Simulation summary

Calculations on ordered Cs$_{1.5}$Rb$_{0.5}$CdPb in Pm, #6 with HSE06 hybrid DFT yield a calculated largest energy gap near the Fermi level of 0.667 eV and a calculated HOMO-LUMO gap of 0.667 eV.
With r2SCAN+D3(BJ), we obtain for H6AsNO4 in I-42d a calculated largest energy gap near the Fermi level of 5.073 eV and a calculated HOMO-LUMO gap of 5.073 eV.
With DD-RSH-CAM, we obtain for Sc substituting for Cu in CuSiO3 in Pmma (12.5% Sc) (remark: not the ground state; doubtful: the moment doesn't fit the electron count, so bands are partly filled on this k-mesh) a calculated largest energy gap near the Fermi level of 6.027 eV, a calculated HOMO-LUMO gap of 0.000 eV, a net μ$_{spin}$ per cell of 6.5 μ_B and a highest spin magnetic moment among all atomic sites of 0.892 μ_B. In experiments on undoped CuSiO3 (dehydrated dioptase, R-3), the band gap is 3.52 eV (powder, 300 K, UV-VIS reflectance).
With HSE06 hybrid DFT, we obtain for nitrogen-site sulfur (S$_{\mathrm{N}}$) in NNbO$_{2}$Sr in Ima2, #46 (1 out of 6) a calculated largest energy gap near the Fermi level of 1.998 eV and a calculated HOMO-LUMO gap of 0.000 eV. When undoped NNbO2Sr (alloy, I4/mcm) is measured, the band gap is 1.9 eV (optical absorption edge).
With r2SCAN+D3(BJ), we obtain for ordered K$_{1.5}$Na$_{0.5}$PO$_{3}$F in P$\bar{3}$m1, #164 a calculated largest energy gap near the Fermi level of 5.531 eV and a calculated HOMO-LUMO gap of 5.531 eV.
With r2SCAN+D3(BJ), we obtain for La$_{2}$O$_{6}$PbSn in R3, #146 a calculated largest energy gap near the Fermi level of 3.117 eV and a calculated HOMO-LUMO gap of 3.117 eV.
With HSE06 hybrid DFT, we obtain for C$_{5}$GeSi$_{5}$Sn in P3, #143 a calculated largest energy gap near the Fermi level of 2.558 eV and a calculated HOMO-LUMO gap of 2.558 eV.
Calculations on Fr$_{4}$O$_{5}$Te in I4, #79 with DD-RSH-CAM yield a calculated largest energy gap near the Fermi level of 4.872 eV and a calculated HOMO-LUMO gap of 4.872 eV.
With M05-2X, we obtain for Cd$_{4}$Hg$_{3}$Te$_{7}$ in C2, #5 a calculated largest energy gap near the Fermi level of 2.882 eV and a calculated HOMO-LUMO gap of 2.882 eV.
With DD-r2SCANH, we obtain for titanium-site tellurium (Te$_{\mathrm{Ti}}$) in layered perovskite strontium orthotitanate (1 out of 5) (remark: doubtful) a calculated largest energy gap near the Fermi level of 2.427 eV. Experimentally, undoped Sr2TiO4 (I4/mmm) has a band gap of 3.52 eV (powder, 295 K, diffuse reflectance).
With GW (G0W0 from PBEsol), we obtain for Se substituting for Sn in rutile SnO2 in P42/mnm (1 in 8) a calculated largest energy gap near the Fermi level of 2.749 eV and a calculated HOMO-LUMO gap of 2.749 eV. When undoped SnO2 (P42/mnm) is measured, the band gap is 3.6 eV (bulk).
With DD-r2SCANH, we obtain for Bi$_{2}$KO$_{6}$Sb in R3, #146 a calculated largest energy gap near the Fermi level of 4.574 eV and a calculated HOMO-LUMO gap of 4.574 eV.
With HSE06 hybrid DFT, we obtain for Fe substituting for Li (3-fold site) in Li2O in Pnma (1 in 16) (remark: doubtful) a calculated largest energy gap near the Fermi level of 2.792 eV. In the lab, undoped Li2O (Fm-3m) shows a band gap of 8.0 eV (single crystal).
With MS0, we obtain for selenium-site chlorine (Cl$_{\mathrm{Se}}$) (site 1 of 3) in SeS (selenium monosulfide) in P1, #1 (1 out of 12) (remark: doubtful) a calculated largest energy gap near the Fermi level of 0.931 eV.
Calculations on CrMoO$_{7}$V in P$\bar{1}$, #2 with HSE12s yield a calculated largest energy gap near the Fermi level of 4.209 eV, a calculated HOMO-LUMO gap of 4.209 eV and a highest spin magnetic moment among all atomic sites of 2.588 μ_B.
With BLYP, we obtain for Pb substituting for Na (site 2 of 2) in Na2TaBiO6 in R3 (1 in 8) a calculated largest energy gap near the Fermi level of 2.100 eV and a calculated HOMO-LUMO gap of 0.000 eV.
With HISS, we obtain for ordered Ga$_{0.5}$Al$_{0.5}$BN$_{2}$ in P3m1, #156 a calculated largest energy gap near the Fermi level of 5.344 eV and a calculated HOMO-LUMO gap of 5.344 eV.
Calculations on Sn substituting for Sb in CaZnSbH in R3m (12.5% Sn) with HSE06 hybrid DFT (remark: doubtful: a missing or small moment may come from starting with too little spin, or none) yield a calculated largest energy gap near the Fermi level of 0.363 eV, a calculated HOMO-LUMO gap of 0.000 eV, a net μ$_{spin}$ per cell of 0.000 μ_B and a highest spin magnetic moment among all atomic sites of 0.000 μ_B.
Calculations on yttrium-site hafnium (Hf$_{\mathrm{Y}}$) in scheelite YLF (1 out of 4) with r2SCAN meta-GGA yield a calculated largest energy gap near the Fermi level of 7.192 eV and a calculated HOMO-LUMO gap of 1.478 eV. As measured, undoped LiYF4 (I41/a) has an optical gap of 10.5 eV (host band transition energy).
With N12, we obtain for HgPb$_{2}$S$_{6}$Sn$_{3}$ in P1, #1 a calculated largest energy gap near the Fermi level of 0.453 eV and a calculated HOMO-LUMO gap of 0.453 eV.
With revPBE0, we obtain for wurtzite indium phosphide a calculated largest energy gap near the Fermi level of 2.343 eV and a calculated HOMO-LUMO gap of 2.343 eV. Measurements on InP (P63mc) find a band gap of 1.42 eV (nanostructure, 300 K, photoluminescence).
With HSE06 hybrid DFT, we obtain for bromine-site tellurium (Te$_{\mathrm{Br}}$) (site 4 of 5) in Br$_{10}$NiY$_{6}$ in P$\bar{1}$, #2 (1 out of 20) a calculated largest energy gap near the Fermi level of 0.660 eV, a calculated HOMO-LUMO gap of 0.660 eV, a net μ$_{spin}$ per cell of 1 μ_B and a highest spin magnetic moment among all atomic sites of 0.152 μ_B.
Calculations on niobium-site titanium (Ti$_{\mathrm{Nb}}$) in AlNbV$_{2}$ in Fm$\bar{3}$m, #225 (1 out of 8) with r2SCAN meta-GGA yield a calculated largest energy gap near the Fermi level of 0.739 eV and a calculated HOMO-LUMO gap of 0.000 eV.
Calculations on iron-site tin (Sn$_{\mathrm{Fe}}$) (site 1 of 2) in FeCl$_{3}$ (ferric chloride) in P1, #1 (1 out of 8) with vdW-DF-C09 yield a calculated largest energy gap near the Fermi level of 0.537 eV and a calculated HOMO-LUMO gap of 0.220 eV.